First-principles data

We ran PBEsol on Ga4NPAs2 (space group P-42m) and found that its calculated E_gap is 0.0 eV. When Mg3Cd3Sb4 (space group P-42m) (at 1.5 GPa) is calculated with PBE+D4, the V/N is 28 A^3/atom. When Mg2SiO4 (space group P-3m1, No. 164) is calculated with PBE+D3(BJ), the me* is 0.40 m₀. When Ta3Nb3AsP5 (space group Cm) (-3.6% uniaxial strain along [001]) is calculated with PBEsol, the calculated E_gap is 0.0 eV. We ran MACE-MPA-0+D3(BJ) (machine-learned potential) on HfZr3O8 (space group P1) (+1.5% uniaxial strain along [001]) and found that its V/N is 12 A^3/atom. When Co (space group Fm-3m, No. 225) is calculated with PBE, the total magnetic moment per atom is 1.7 μB/atom. Experiment gives Co (Fm-3m) a saturation moment per atom of 1.751 μB (fcc, extrapolated from measurements above the hcp-fcc transformation). When InNbC2 (space group P63mc) (-1.5% biaxial strain in the (0001) plane) is calculated with PBEsol, the orientationally averaged effective hole mass (harmonic average) is 0.776 m₀, the E(ε) − E(0) is 6.168 meV per atom and the average in-plane normal stress (+ tensile, − compressive) is -4.321 GPa. We ran PBEsol on RuNi3Si8 (space group Cmmm, No. 65) (-1% biaxial strain in the (001) plane) and found that its length of lattice vector a is 7.662 Å, its b-axis length is 10.75 Å, its lattice parameter c is 3.878 Å, its crystal density is 5.215 g/cm^3, its avg. NN distance rNN is 2.335 Å and its shortest Ru–neighbor distance in the first coordination shell is 2.382 Å. When FeO (space group Fm-3m) (+1.5% uniaxial strain along [111]) is calculated with r²SCAN, the total magnetic moment per atom is 2.0 μB/atom. We ran PBEsol on SnSi5C6 (space group P3m1, No. 156) and found that its V/N is 11 A^3/atom. When ScBi2FeO6 (space group R3, No. 146) is calculated with PBE, the calculated E_gap is 1.0 eV. When ScIn3O6 (space group R3, No. 146) (+3% biaxial strain in the (0001) plane) is calculated with WC, the V/N is 13 A^3/atom. We ran LDA on 3R-WS2 (+1.2% shear strain between [1-100] and [0001]) (remark: without LO-TO splitting) and found that its maximum zone-center phonon frequency (no LO-TO splitting) is 437 1/cm. As measured, unstrained WS2 (P63/mmc) has a highest zone-centre phonon of 438.3 cm⁻¹ (powder, 300 K, infrared reflectance). When SnCSi2O8 (space group C2, No. 5) (+3% biaxial strain in the (010) plane) is calculated with PBE, the V/N is 13 A^3/atom. When MnCo7 (space group P4/mmm, No. 123) (+2.4% biaxial strain in the (001) plane) is calculated with PBEsol, the calculated E_gap is 0.0 eV. We ran PBE on Cd6SSe5 (space group Cm, No. 8) and found that its calculated E_gap is 0.5 eV. When a freestanding sheet of InGaSSe (+1.5% biaxial strain in its plane) is calculated with r2SCAN+D4 (remark: doubtful), the electron affinity χ is 4.5 eV. We ran PBE on Na2InClBr2 (space group P3m1) (remark: doubtful) and found that its orientationally averaged effective hole mass (harmonic average) is 1.887 m₀. When AuCu3Sn4 (space group P2/m, No. 10) (+1.5% uniaxial strain along [100]) is calculated with PBEsol, the V/N is 20 A^3/atom. When BaTiO2S (space group Pmm2) (-2.4% biaxial strain in the (010) plane) is calculated with PBEsol, the min. optical phonon freq. at Γ (imag. as negative) is -68.60 1/cm. We ran r²SCAN on Cs2Se3 (space group Cmc21) and found that its K0 is 12 GPa. When Al2RuFeO6 (space group R3, No. 146) (+2.25% biaxial strain in the (0001) plane) is calculated with PBEsol (remark: doubtful), the (0001) out-of-plane strain is -1.959 %. We ran PBE on Hf2InC MAX phase and found that its length of lattice vector a is 3.324 Å, its lattice parameter c is 14.88 Å, its crystal density is 11.29 g/cm^3, its avg. NN distance rNN is 2.493 Å, its shortest C–neighbor distance in the first coordination shell is 2.271 Å and its longest center-to-vertex distance in the C coordination polyhedron is 2.271 Å. When it is measured, a = 3.304 Å (powder, X-ray diffraction) and the density is 11.57 g/cm³ (theoretical density from lattice parameters). When ordered Ge0.5Si2.5N4 (space group I-4, No. 82) (+4.5% biaxial strain in the (100) plane) is calculated with r²SCAN, the me* is 0.56 m₀. When Sr3CrN3 (space group P63/m, No. 176) (+1% uniaxial strain along [0001]) is calculated with PBE, the density of states within about 0.4 eV of the Fermi energy is 0.277 states/eV per atom, the E(ε) − E(0) is 0.481 meV per atom and the uniaxial stress σ (positive in tension) is 0.811 GPa. When Si7C3 (space group Imm2, No. 44) is calculated with PBEsol, the V/N is 14 A^3/atom. When Al3Zn (space group Pm-3m, No. 221) is calculated with PBE, the V/N is 16 A^3/atom. We ran PBE on a freestanding sheet of RuPd4AlI2 and found that its E_vac − EF is 4.8 eV. We ran PBE on Hf5ZrN6 (space group P-6m2, No. 187) (-1.2% biaxial strain in the (11-20) plane) and found that its V/N is 12 A^3/atom. We ran PET-OMat-S (machine-learned potential) on InGaPSb (space group R3m) and found that its K0 is 50 GPa. When ordered Si0.5Ge0.5 (space group Cm, No. 8) is calculated with GW (G0W0@PBE) (remark: doubtful: the step to a band edge, which was taken from another method's bands, may not hold here), the calculated minimum direct energy gap is 0.870 eV. We ran PBEsol on ScV3As5 (space group P-62m, No. 189) (at 2 GPa) and found that its length of lattice vector a is 7.889 Å, its lattice parameter c is 3.695 Å, its crystal density is 4.773 g/cm^3, its avg. NN distance rNN is 2.361 Å, its shortest Sc–neighbor distance in the first coordination shell is 2.646 Å and its longest center-to-vertex distance in the Sc coordination polyhedron is 2.646 Å.